Calculated properties

* Ba₂LaRuO₆ (space group No. 148), S replacing O (S_O), 1/18 substitution: ωB97X (remark: not the ground state) theoretical widest gap in the density of states around EF 6.608 eV, theoretical HOMO-LUMO gap 6.608 eV, net spin magnetization integrated over the cell 9 Bohr magnetons, largest atomic spin magnetic moment 2.275 Bohr magnetons
* BaBS₃ (space group No. 1), Y replacing Ba (Y_Ba) (10-fold site), 1/6 substitution: HSE06 theoretical widest gap in the density of states around EF 1.903 eV, theoretical HOMO-LUMO gap 0.530 eV, net spin magnetization integrated over the cell 1 Bohr magnetons, largest atomic spin magnetic moment 0.117 Bohr magnetons
* MgLaNO (space group No. 26), neutral O vacancy (V_O), 32 atoms per supercell: HSE12s theoretical widest gap in the density of states around EF 1.165 eV, theoretical HOMO-LUMO gap 1.165 eV
* Pb2CdSSe2 (space group Imm2): r2SCAN+rVV10 theoretical widest gap in the density of states around EF 0.593 eV, theoretical HOMO-LUMO gap 0.593 eV
* Sr₂GeTe₄ (space group No. 40), neutral Te vacancy (V_Te) (site 2 of 3), 28 atoms per supercell: HSE06 theoretical widest gap in the density of states around EF 1.069 eV, theoretical HOMO-LUMO gap 1.069 eV
* Cd₂HgZnTe₄ (space group No. 38), Se replacing Te (Se_Te) (next to 2 Cd and 2 Hg), 1/16 substitution: PBEsol theoretical widest gap in the density of states around EF 0.236 eV, theoretical HOMO-LUMO gap 0.236 eV
* In₃AlO₆ (space group No. 187): GW (G0W0 from r2SCAN) theoretical widest gap in the density of states around EF 2.771 eV, theoretical HOMO-LUMO gap 2.771 eV
* Ge₁₃Si (space group No. 146): HSE06 theoretical widest gap in the density of states around EF 0.863 eV, theoretical HOMO-LUMO gap 0.863 eV
* Zn3S2Se (space group P63mc): DD-r2SCANH theoretical widest gap in the density of states around EF 3.307 eV, theoretical HOMO-LUMO gap 3.307 eV
* magnesium carbodiimide (space group No. 194), Au replacing Mg (Au_Mg), 1/18 substitution: DD-RSH-CAM (remark: doubtful) theoretical widest gap in the density of states around EF 3.372 eV
* MgAl2Se4 (space group P-42m): HSE06 theoretical widest gap in the density of states around EF 3.054 eV, theoretical HOMO-LUMO gap 3.054 eV
* In₃Ga₃P₄As₂ (space group No. 25), neutral P-on-In antisite defect (P_In) (next to 2 As and 2 P), 24 atoms per supercell: r²SCAN theoretical widest gap in the density of states around EF 0.465 eV, theoretical HOMO-LUMO gap 0.465 eV
* AgAuS₂ (space group No. 14), Se replacing S (Se_S) (3-fold site), dopant: Se, 6.25%: evGW@r2SCAN theoretical widest gap in the density of states around EF 1.522 eV, theoretical HOMO-LUMO gap 1.522 eV
* barium nickel trioxide (space group No. 186), Mg replacing Ni (Mg_Ni), 1/6 substitution: r²SCAN theoretical widest gap in the density of states around EF 1.641 eV, theoretical HOMO-LUMO gap 0.000 eV
* Mg₂SiGeO₆ (space group No. 1): r²SCAN theoretical widest gap in the density of states around EF 1.166 eV, theoretical HOMO-LUMO gap 1.166 eV
* NaCuTiS₃ (space group No. 62), Ni replacing Cu (Ni_Cu), 1/8 substitution: HSE06 (remark: doubtful: a hybrid seldom loses a moment, so this one has probably kept a false state from its start) theoretical widest gap in the density of states around EF 0.299 eV, theoretical HOMO-LUMO gap 0.000 eV, net spin magnetization integrated over the cell 0.000 Bohr magnetons, largest atomic spin magnetic moment 0.000 Bohr magnetons
* Mg3CdZn4S8 (space group P3m1): HSE06 theoretical widest gap in the density of states around EF 2.891 eV, theoretical HOMO-LUMO gap 2.891 eV
* LiCa2NSe (space group P4/mmm), neutral Li-on-Ca antisite, 40-atom cell: PBEsol theoretical widest gap in the density of states around EF 0.937 eV, theoretical HOMO-LUMO gap 0.000 eV
* MgCd₄ZnTe₆ (space group No. 156), Tl replacing Cd (Tl_Cd) (site 3 of 4), 1/12 substitution: HSE06 (remark: doubtful) theoretical widest gap in the density of states around EF 0.682 eV, net spin magnetization integrated over the cell 1 Bohr magnetons
* KThCuS₃ (space group No. 63), neutral S vacancy (V_S) (6-fold site), 36 atoms per supercell: HSEsol theoretical widest gap in the density of states around EF 1.592 eV, theoretical HOMO-LUMO gap 0.924 eV [experimental value: undoped KThCuS3 (Cmcm): optical gap = 2.95 eV (at an unstated temperature, by optical spectroscopy)]
* HgZn₇Se₈ (space group No. 6), neutral Se vacancy (V_Se) (site 5 of 8), 32 atoms per supercell: GW (G0W0 from HSE06) theoretical widest gap in the density of states around EF 2.062 eV, theoretical HOMO-LUMO gap 2.062 eV
* zirconium trisulphide (space group No. 11): GW (G0W0 from r2SCAN) theoretical widest gap in the density of states around EF 2.150 eV, theoretical HOMO-LUMO gap 2.150 eV [experimental value: optical gap = 2.17 eV (monoclinic, single crystal, optical transmission)]
* InGaPAs (space group No. 160), neutral As vacancy (V_As) (site 2 of 4), 48 atoms per supercell: r2SCAN+D3(BJ) (remark: doubtful: the moment doesn't fit the electron count, so bands are partly filled on this k-mesh) theoretical widest gap in the density of states around EF 0.225 eV, theoretical HOMO-LUMO gap 0.000 eV
* Sr₂MnZnO₂S₂ (space group No. 8): r²SCAN theoretical widest gap in the density of states around EF 2.159 eV, theoretical HOMO-LUMO gap 2.159 eV